Computed values

* PdNiAuIn (Pmmm), -1% biaxial strain in the (001) plane: HSE06 hybrid DFT lowest zone-center optical phonon frequency (negative if imaginary) 90.85 cm⁻¹
* Mg2CdSTe2 (C222): PET-OMAD-S (machine-learned potential) lowest zone-center optical phonon frequency (negative if imaginary) 24.31 cm⁻¹
* Ti3Ag (Pm-3n): DFT (PBEsol) lowest zone-center optical phonon frequency (negative if imaginary) 125.0 cm⁻¹
* Al3As2Sb (P3m1): PET-MAD-S 1.6 (machine-learned potential) lowest zone-center optical phonon frequency (negative if imaginary) 56.12 cm⁻¹, lattice thermal conductivity (κ_xx + κ_yy + κ_zz)/3 at 300 K 37.44 W/(m K), in-plane (⊥ c) lattice thermal conductivity at 300 K 42.89 W/(m K), c-axis component of the lattice thermal conductivity tensor at 300 K 26.54 W/(m K), direction-averaged lattice contribution to the thermal conductivity at 300 K with every element isotopically pure 37.92 W/(m K)
* Sb3GaSe2S2Te2 (Cm): PET-OMat-S+D3(BJ) (machine-learned potential) lowest zone-center optical phonon frequency (negative if imaginary) 35.38 cm⁻¹
* AlIn4PAs4 (Imm2), at 1.5 GPa: HSE06 hybrid DFT lowest zone-center optical phonon frequency (negative if imaginary) 47.65 cm⁻¹
* Ba2La2O2S3 (C2/m): MACE-MPA-0 (machine-learned potential) lowest zone-center optical phonon frequency (negative if imaginary) 57.11 cm⁻¹
* Hf2TiS3Se3 (P3m1): r2SCAN+rVV10 lowest zone-center optical phonon frequency (negative if imaginary) 18.99 cm⁻¹
* Ag2ZnMg3 (P4/mmm): DFT (PBEsol) lowest zone-center optical phonon frequency (negative if imaginary) 80.28 cm⁻¹, phonon contribution to the basal-plane electrical resistivity at 300 K 5.816 uOhm cm, e-ph resistivity at 300 K (I ∥ c) 6.653 uOhm cm, electron-phonon mass enhancement parameter λ 0.321, conduction-electron mean free path at 300 K 17.93 nm
* Rh3HfB (Pm-3m): AM05 lowest zone-center optical phonon frequency (negative if imaginary) 107.9 cm⁻¹
* SrO2 (Cmcm), +2% biaxial strain in the (001) plane, other dimensions held: r2SCAN+D3(BJ) lowest zone-center optical phonon frequency (negative if imaginary) 90.41 cm⁻¹, average high-frequency dielectric constant 2.633, isotropically averaged refractive index n(λ → ∞) 1.623
* K3CsH4 (I4/mmm): r2SCAN meta-GGA lowest zone-center optical phonon frequency (negative if imaginary) 54.96 cm⁻¹, average high-frequency dielectric constant 2.672, isotropically averaged refractive index n(λ → ∞) 1.635, birefringence Δn (n_e − n_o) -0.008
* Zr2CaTeO8 (Cmmm), +1.5% biaxial strain in the (001) plane: SevenNet-l3i5+D3(BJ) (machine-learned potential) lowest zone-center optical phonon frequency (negative if imaginary) 101.4 cm⁻¹
* LuYSi2O7 (C2): r2SCAN meta-GGA lowest zone-center optical phonon frequency (negative if imaginary) 100.7 cm⁻¹, average high-frequency dielectric constant 3.083, isotropically averaged refractive index n(λ → ∞) 1.756
* Ga3InSb4 (P-4m2): PET-MAD-S 1.6 (machine-learned potential) lowest zone-center optical phonon frequency (negative if imaginary) 43.82 cm⁻¹, lattice thermal conductivity (κ_xx + κ_yy + κ_zz)/3 at 300 K 16.01 W/(m K), in-plane (⊥ c) lattice thermal conductivity at 300 K 17.59 W/(m K), c-axis component of the lattice thermal conductivity tensor at 300 K 12.85 W/(m K), direction-averaged lattice contribution to the thermal conductivity at 300 K with every element isotopically pure 16.18 W/(m K)
* PdAg5 (Cmmm), +0.8% biaxial strain in the (100) plane: EAM (force field) lowest zone-center optical phonon frequency (negative if imaginary) 90.26 cm⁻¹
* zinc telluride (P6422), +2.4% biaxial strain in the (11-20) plane: DFT (PBEsol) lowest zone-center optical phonon frequency (negative if imaginary) 48.39 cm⁻¹
* orthorhombic stannous sulfide (Pnma): PET-OMAD-S (machine-learned potential) (remark: doubtful: it relaxed to a cell whose proportions differ from the given one's by over 8%) lowest zone-center optical phonon frequency (negative if imaginary) 35.55 cm⁻¹
* n = 3 Ruddlesden–Popper Ti3Sr4O10, +1% biaxial strain in the (001) plane: r2SCAN+D3(BJ) lowest zone-center optical phonon frequency (negative if imaginary) -82.64 cm⁻¹, average high-frequency dielectric constant 5.088, isotropically averaged refractive index n(λ → ∞) 2.256, birefringence Δn (n_e − n_o) -0.026; vs experiment: unstrained Ti3Sr4O10 (I4/mmm): electronic permittivity 4.7 (powder, infrared reflectivity fit)
* In4Ga2Sb5As (P3m1): PET-OMat-S (machine-learned potential) lowest zone-center optical phonon frequency (negative if imaginary) 21.68 cm⁻¹, lattice thermal conductivity (κ_xx + κ_yy + κ_zz)/3 at 300 K 6.407 W/(m K), in-plane (⊥ c) lattice thermal conductivity at 300 K 6.833 W/(m K), c-axis component of the lattice thermal conductivity tensor at 300 K 5.556 W/(m K), direction-averaged lattice contribution to the thermal conductivity at 300 K with every element isotopically pure 6.441 W/(m K)
* AlB4N5 (I-4m2): DFT (PBEsol) lowest zone-center optical phonon frequency (negative if imaginary) 243.5 cm⁻¹
* europium dicarbide (I4/mmm), +1% biaxial strain in the (001) plane: r2SCAN meta-GGA lowest zone-center optical phonon frequency (negative if imaginary) 215.1 cm⁻¹
* AlZr2Sb3 (P-4m2): DFT (PBEsol) lowest zone-center optical phonon frequency (negative if imaginary) 86.82 cm⁻¹, phonon contribution to the basal-plane electrical resistivity at 300 K 20.33 uOhm cm, e-ph resistivity at 300 K (I ∥ c) 136.5 uOhm cm, electron-phonon mass enhancement parameter λ 0.324, conduction-electron mean free path at 300 K 8.659 nm
* Ru3MoSi2 (P4/mmm): PET-OMAD-S (machine-learned potential) lowest zone-center optical phonon frequency (negative if imaginary) 91.31 cm⁻¹
* AuAlO2 (Pna21): MACE-MPA-0 (machine-learned potential) lowest zone-center optical phonon frequency (negative if imaginary) 54.55 cm⁻¹
* ZnCdGeSe4 (I-4): DFT (PBEsol) lowest zone-center optical phonon frequency (negative if imaginary) 61.89 cm⁻¹
* Al3B3As4Sb2 (P3m1), -0.75% biaxial strain in the (0001) plane: SG4 lowest zone-center optical phonon frequency (negative if imaginary) 33.63 cm⁻¹
* Cu3Zr2 (P4/nmm): MACE-MPA-0 (machine-learned potential) lowest zone-center optical phonon frequency (negative if imaginary) 53.10 cm⁻¹
* Zn2Cd3S4Te (R3m): PET-MAD-S 1.6 (machine-learned potential) lowest zone-center optical phonon frequency (negative if imaginary) 28.87 cm⁻¹
* InSbSe3 (Cmc21), +3% uniaxial strain along [100]: MACE-MPA-0+D3(BJ) (machine-learned potential) lowest zone-center optical phonon frequency (negative if imaginary) 27.25 cm⁻¹
* Cu3MoAs2 (P-4m2): PET-OMat-S (machine-learned potential) lowest zone-center optical phonon frequency (negative if imaginary) 59.55 cm⁻¹
* ScAgTe2 (P-421m): DFT-LDA lowest zone-center optical phonon frequency (negative if imaginary) 44.60 cm⁻¹